[r2SCAN+rVV10 with HSE06 band edges] Pm-3m TlBr(110)/C2/m Al2O3(100), lattice match 2: VBM of TlBr relative to Al2O3 = 2.04 eV, CBM of TlBr relative to Al2O3 = -2.75 eV
[r2SCAN] hexagonal ZrO (P-62m): V/N = 12.9 Å^3/atom; vs experiment: ZrO (Fm-3m): volume 12.33 Å³/atom (diffraction)
[r2SCAN+rVV10] I4/mmm TiAl3(101)/P-3m1 HfS2(0001) stack (remark: this method failed a lab check: work of separation): ideal work of separation = 1.02 J m⁻²
[r2SCAN+rVV10 with HSE06 band edges] I4/mmm Ba2ZnN2(101)/P21/c CaTiSiO5(100): VBM of Ba2ZnN2 relative to CaTiSiO5 = 3.73 eV, CBM of Ba2ZnN2 relative to CaTiSiO5 = 0.175 eV
[r2SCAN] BaZnOS (Cmcm), (010) surface: surface energy per unit area = 0.51 J m⁻²
[r2SCAN+rVV10 with HSE06 band edges] Ibam Ba2ZnAs2(010)/Pm-3m Ca3PN(100), lattice match 2: VBM of Ba2ZnAs2 relative to Ca3PN = -0.352 eV, CBM of Ba2ZnAs2 relative to Ca3PN = -0.854 eV
[r2SCAN] Y3Rh2Cd3 (P-62m): energy released on reaction with solid magnesium = 0.25 eV per Mg atom, mass of Mg taken up in step 1 relative to initial sample mass = 6.0 %
[r2SCAN+rVV10 with HSE06 band edges] R-3 CaSnO3(0001) contacted by R-3m Bi4Se3(0001) (remark: this method failed a lab check: a barrier's change between two metals on one substrate): ΦBn = 2.69 eV, ΦBp = 2.11 eV
[r2SCAN+rVV10] P63/mmc NiAs(10-10)/P42/mnm SnO2(101) stack (remark: this method failed a lab check: work of separation): ideal work of separation = 0.971 J m⁻²
[r2SCAN+rVV10 with HSE06 band edges] Fm-3m NbN(100) on Fm-3m SrSe(100) (remark: this method failed a lab check: a barrier's change between two metals on one substrate): ΦBn = 0.608 eV, ΦBp = 2.33 eV
[r2SCAN+rVV10 with HSE06 band edges] Pb(001)–polar orthorhombic hafnia-structured HfO2(110) interface: ΦBn = 2.53 eV
[r2SCAN+rVV10] P6/mmm LaZn5(10-10)/Fm-3m Co2MnAl(110) stack, lattice match 2: ideal work of separation = 3.25 J m⁻², d_min (film–substrate) = 2.33 Å, ΔΦ (LaZn5 relative to Co2MnAl) = -0.536 eV
[r2SCAN+rVV10 with HSE06 band edges] Fm-3m Cu(100) on I4/mcm AgAuF4(100) (remark: this method failed a lab check: a barrier's change between two metals on one substrate): ΦBn = 1.40 eV, ΦBp = 0.897 eV
[r2SCAN+rVV10] P-6m2 NbN(10-11)/Fm-3m Co2MnSi(110) stack: ideal work of separation = 3.87 J m⁻², d_min (film–substrate) = 2.54 Å, ΔΦ (NbN relative to Co2MnSi) = -1.02 eV
[r2SCAN+rVV10] Pm-3m YPd3(111)/R-3 CaSnF6(01-12) stack: d_min (film–substrate) = 2.29 Å, potential step due to the interface dipole = 0.333 eV
[r2SCAN+rVV10] P-3m1 TiS2(0001)/Fd-3m Ge(100) stack, lattice match 2: d_min (film–substrate) = 2.33 Å, potential step due to the interface dipole = 1.61 eV
[r2SCAN+rVV10 with HSE06 band edges] Cc Cu2SnS3(010) contacted by Cmcm SrSn(111) (remark: this method failed a lab check: a barrier's change between two metals on one substrate): ΦBn = -0.00401 eV, ΦBp = 0.606 eV
[r2SCAN+rVV10 with HSE06 band edges] R-3m NaLuS2(10-14)/Pm-3m SrTiO3(110), lattice match 2: VBM of NaLuS2 relative to SrTiO3 = 1.96 eV, CBM of NaLuS2 relative to SrTiO3 = 1.87 eV
[r2SCAN+rVV10] Cmcm Y3Ge4(001)/I4/mmm TiH2(101) stack: ideal work of separation = 1.81 J m⁻², d_min (film–substrate) = 2.23 Å, ΔΦ (Y3Ge4 relative to TiH2) = -0.151 eV
[r2SCAN+rVV10 with HSE06 band edges] I-42m Cu2HgSiTe4(110) contacted by P63/mmc Ru(0001) (remark: this method failed a lab check: a barrier's change between two metals on one substrate): ΦBn = 0.150 eV, ΦBp = 0.544 eV
[r2SCAN+rVV10] P21/c ZrO2(11-1)/Pmn21 AgCd2GaS4(100) stack: ideal work of separation = 0.722 J m⁻², d_min (film–substrate) = 1.86 Å, potential step due to the interface dipole = -0.788 eV
[r2SCAN+rVV10] Fm-3m Cu(100)/R3m NiS(10-11) stack, lattice match 3: d_min (film–substrate) = 2.11 Å
[r2SCAN+rVV10] R-3m Bi(0001)/Im-3m W(100) stack, lattice match 4: ideal work of separation = 2.45 J m⁻², d_min (film–substrate) = 2.76 Å, ΔΦ (Bi relative to W) = -0.527 eV
[r2SCAN+rVV10] TiN(001) on TaN(11−20) (ε-TaN structure): ideal work of separation = 1.43 J m⁻², metal–substrate work of adhesion Wa (not exceeding 2σ_metal) = 1.43 J m⁻², angle of contact = 101 °, separation between the metal and substrate slabs = 2.24 Å